Calculations on D019 Fe<sub>3</sub>Sn with DFT (r2SCAN) yield a G of 52 GPa and a Young's modulus E of 136 GPa. Calculations on AuBa<sub>2</sub>Bi (space group Fm-3m) (temperature: 300) with Boltzmann equation in PET-MAD, on a structure that the potential relaxed and DFT didn't yield a mean frequency-normalised phonon linewidth at 300 K from MLIP-based Boltzmann transport of 13.59 %. With AFQMC on cohesion (against r²SCAN), we obtain for CaF<sub>4</sub>Mg (space group P2/c) an auxiliary-field quantum Monte Carlo correction to the cohesive energy of -0.06 eV atom⁻¹. Calculations on a RhRu(10-12) slab (space group P-6m2) with DFT (r2SCAN) yield a surface formation energy of 2.9 J/m^2. With r²SCAN+DMFT at 600 K with a fixed double counting, we obtain for Fe<sub>2</sub>Si<sub>2</sub>Sr (space group I4/mmm) a DMFT magnetic-ion character of the band-edge states (lesser of the two edge values, 0 if there is no gap or a broad band defines it) of 0.00 % and a DMFT lasting moment m averaged over the Fe sites of 0.86 μB. Calculations on Ge<sub>2</sub>O<sub>6</sub>Zr (space group P4<sub>2</sub>/mnm) with DFT (r2SCAN) yield a calculated density of 5.85 g cm⁻³, an energy above the convex hull of competing phases of 124 meV per atom and a cohesive energy of the solid of 5.74 eV atom⁻¹. With DFT (r2SCAN), we obtain for Al<sub>2</sub>Ba<sub>5</sub>O<sub>13</sub>Y<sub>2</sub>Zr (space group P6<sub>3</sub>/mmc) a calculated density of 5.22 g cm⁻³, an energy above the convex hull of competing phases of 15 meV per atom and a cohesive energy of the solid of 6.36 eV atom⁻¹. With r²SCAN+rVV10, we obtain for a Ga<sub>2</sub>SiTe(102) slab (space group I-42d) a surface formation energy of 0.8 J/m^2. With r²SCAN+rVV10, we obtain for ZnBeTe2 (space group I-42d) a net magnetic moment μ of 0.0 μB/atom. Calculations on MoTi<sub>2</sub>Tl (space group P4/mmm) with DFT (LDA) yield a formation enthalpy of -0.2 eV atom⁻¹. With DFT (r2SCAN), we obtain for HfReTa (space group P4/nmm) a G of 106 GPa and a Young's modulus E of 268 GPa. Calculations on BGe<sub>2</sub>Ni<sub>6</sub> (space group P-62m) with the RPA on formation and cohesion (on r²SCAN's orbitals) yield an atomisation energy per atom within the random phase approximation (RPA) of 4.59 eV atom⁻¹ and an energy of formation from the elements within the RPA of -0.27 eV atom⁻¹. With the RPA on a second structure type (on r²SCAN's orbitals), we obtain for half-Heusler RhSbZr a RPA relative energy of the ZrBeSi-type structure of 295 meV per atom and an abs(ΔE<sub>RPA</sub>) vs. the ZrBeSi-type phase of 295 meV per atom. Calculations on an AsBiHg(010) slab (space group C2/m) with r²SCAN+rVV10 yield a surface formation energy of 0.5 J/m^2. Calculations on CuFNbO<sub>3</sub> (space group P-1) with DFT (r2SCAN) yield a mean atomic volume of 12 Å³/atom. Experimentally, it has a volume of 12.44 Å³/atom (diffraction). Calculations on Co<sub>9</sub>LaSi<sub>4</sub> (space group I4/mcm) with DFT (r2SCAN) (remark: not an altermagnet) yield a transport spin polarization for the optimal current direction of 0.00 %, a largest altermagnetic band splitting of 0.00 eV and an avg. altermagnetic splitting ΔE<sub>avg</sub> of 0.000 eV. Calculations on LaPS (space group Pnma) with hybrid DFT (HSE06) yield a theoretical energy band gap of 0.8 eV. With DFT (r2SCAN), we obtain for BiGdO<sub>3</sub> (space group Pnma) (remark: the magnetic order is undecided) a maximum local moment m<sub>max</sub> of 6.86 μB, a magnetic polarization J of 0.00 T and an energy of the lowest non-ferromagnetic order relative to the ferromagnetic state of -1 meV per magnetic atom. With DFT (r2SCAN), we obtain for NiSi<sub>2</sub>Th<sub>3</sub> (space group Pnma) an incompressibility of 88 GPa. With derived from diffusion Monte Carlo on cohesion (with LDA's fixed nodes) and from the RPA on formation and cohesion (on r²SCAN's orbitals), we obtain for rhombohedral Al<sub>4</sub>C<sub>3</sub> a RPA underbinding in the cohesive energy of 0.32 eV atom⁻¹. Calculations on Cd<sub>2</sub>Mg<sub>2</sub>SeTe<sub>3</sub> (space group C2) with AMSET (on r²SCAN's bands) yield an electron mobility μ<sub>n</sub> in the solar cell of 228.2 cm² V⁻¹ s⁻¹ and a μ<sub>h</sub> in the photovoltaic cell of 29.2 cm² V⁻¹ s⁻¹. Calculations on full-Heusler AlCo<sub>2</sub>Fe with the RPA on formation and cohesion (on r²SCAN's orbitals) (remark: from ferromagnetic hcp Co) yield an energy of formation from the elements within the RPA of -0.298 eV atom⁻¹. In the lab, AlCo2Fe (alloy, Pm-3m) shows a formation enthalpy of -90 kJ/mol (298 K, high-temperature direct synthesis calorimetry). With DFT (r2SCAN), we obtain for Ag<sub>2</sub>BeGeS<sub>4</sub> (space group I-4) a calculated density of 4.47 g cm⁻³, an energy above the convex hull of competing phases of -2 meV per atom and a cohesive energy of the solid of 3.69 eV atom⁻¹. Calculations on NiSn<sub>6</sub>Tm<sub>2</sub> (space group Cmmm) with r²SCAN+rVV10 yield a calculated density of 8.82 g cm⁻³, an energy above the convex hull of competing phases of -15 meV per atom and a DOS(E<sub>F</sub>) of 0.30 per eV per atom. With DFT (r2SCAN), we obtain for the (210) surface of YBO3 (space group Pnma) a surface formation energy of 0.9 J/m^2. Calculations on MgO<sub>4</sub>Sc<sub>2</sub> (space group Fd-3m) with DFT (r2SCAN) yield a net magnetic moment μ of 0.0 μB/atom. Calculations on As<sub>2</sub>HfNi<sub>4</sub> (space group P4<sub>2</sub>/mnm) with DFT (r2SCAN) yield a mean atomic volume of 13 Å³/atom. Calculations on H<sub>4</sub>Mg<sub>3</sub>O<sub>9</sub>Si<sub>2</sub> (space group P31m) with r²SCAN+rVV10 yield a G of 36 GPa and a Young's modulus E of 93 GPa. In the lab, H4Mg3O9Si2 (chrysotile) shows a Young's modulus of 162 GPa (natural asbestos fibre, along fibre axis). With r²SCAN+rVV10, we obtain for a β-N<sub>2</sub>SZr<sub>2</sub>(0001) slab a surface formation energy of 1.4 J/m^2. With r²SCAN+DMFT at 600 K with a fixed double counting, paramagnetic, we obtain for CoMn<sub>6</sub>Ru (space group P4/mmm) (double counting: fixed, bands: r2scan, kelvin: 600) a DMFT spectral gap in the paramagnetic state of 0.0 eV, a maximum single-axis long-lived local moment of the paramagnetic phase from DMFT of 3.19 μB and a maximum instantaneous local moment along a single axis (DMFT) of 3.45 μB. Calculations on CaZn<sub>2</sub> (space group P6<sub>3</sub>/mmc) with DFT (PBEsol) yield an incompressibility of 55 GPa. Calculations on the (0001) surface of Ag6CdF12 (space group R-3) with DFT (r2SCAN) yield a work function of 7.2 eV.